ScNa2Cl5 in #123 by DFT-PBEsol -> average volume per atom 28.6 Å^3/atom
AuLa2LiO2Te2 in #115, +1.5% biaxial strain in the (001) plane by DFT-HSE06 -> average volume per atom 21.9 Å^3/atom
CaGeF6 in #148 by HSEsol+SOC -> average volume per atom 15.5 Å^3/atom
Rh3HfB in #221 by DFT-HSE06 -> average volume per atom 13.6 Å^3/atom
Nb4C3 in C2/m by PET-MAD-S 1.6 (machine-learned potential) -> average volume per atom 12.6 Å^3/atom
AlScO3 in #11, -3% biaxial strain in the (100) plane by DFT-r2SCAN -> average volume per atom 11.5 Å^3/atom; vs measured: unstrained AlScO3 (Pnma): volume 9.30 Å³/atom (diffraction)
In3Rh2Ru in #123 by DFT-PBEsol -> average volume per atom 16.2 Å^3/atom
InAu3Sb2 in #139 by DFT-r2SCAN -> average volume per atom 23.2 Å^3/atom
Ga2Hf2O7 in C2/m by DFT-HSE06 -> average volume per atom 12.5 Å^3/atom
AlZnCo3Ca in #10 by DFT-r2SCAN -> average volume per atom 15.2 Å^3/atom
RuNbTa2 in #225 by DFT-PBEsol -> average volume per atom 16.3 Å^3/atom
SnBePAs in #24 by DFT (LDA) -> average volume per atom 20.4 Å^3/atom
Ga2Al2NAs3 in #25 by PET-OMat-S (machine-learned potential) -> average volume per atom 19.8 Å^3/atom
Zr3C in #71 by DFT-PBEsol -> average volume per atom 18.6 Å^3/atom
ordered In0.4Ga0.6As0.8P0.2 in #8 by MACE-MPA-0 (machine-learned potential) -> average volume per atom 25.4 Å^3/atom
C11b PdTi2, -0.75% uniaxial strain along [100] by MS1 -> average volume per atom 15.9 Å^3/atom; vs measured: unstrained PdTi2 (I4/mmm): volume 16.00 Å³/atom (diffraction)
Zn3AuZr4 in #123 by DFT-PBEsol -> average volume per atom 18.2 Å^3/atom
Co2ZrGe2 in I4/mmm by BEEF-vdW -> average volume per atom 14.8 Å^3/atom
NbW2 in #63, +1.2% biaxial strain in the (100) plane by PET-OMAD-S (machine-learned potential) -> average volume per atom 16.5 Å^3/atom
CrNb3C4 in #221, -1% biaxial strain in the (001) plane by DFT-r2SCAN -> average volume per atom 10.7 Å^3/atom
TiTaInC in P63mc by WC -> average volume per atom 14.9 Å^3/atom
Al2InN3 in #44, +1.2% biaxial strain in the (001) plane by DFT-r2SCAN -> average volume per atom 12.0 Å^3/atom
PtSrAs in #187 by DFT-PBEsol -> average volume per atom 23.1 Å^3/atom
GaAl3Cr in #166 by SCAN -> average volume per atom 17.8 Å^3/atom